Net moment: calculated and measured

Na2FeAlF7 (Imma). Measurements give 0.0291 μB (saturation moment per atom, spontaneous moment, extrapolated to 0 K, magnetisation). Calculations give 0 μB/atom with PBE+U and 0 μB/atom with DFT-r2SCAN.

Co21Ge2B6 (Fm-3m). Measurements give 0.406 μB (saturation moment per atom, tau (Cr23C6 type), per Co atom, extrapolated to 0 K and infinite field). Calculations give 0.649 μB/atom with DFT-PBEsol, 0.855 μB/atom with DFT-r2SCAN and 0.683 μB/atom with DFT-PBE.

Sc2CoIr5B2 (P4/mbm). In the lab it is 0.12 μB (saturation moment per atom, polycrystal, Faraday balance). Calculations give 0.293 μB/atom with DFT-PBE and 0.048 μB/atom with DFT-r2SCAN.

Cu2O(SeO3) (P213). Experiment gives 0.1429 μB (saturation moment per atom, single crystal, 2 K, SQUID magnetometry) and 0.143 μB/atom (at 2 K, by SQUID magnetometry, on a single crystal). Calculations give 0.143 μB/atom with r²SCAN+U, 0.143 μB/atom with r²SCAN+rVV10 and 0.143 μB/atom with DFT-r2SCAN.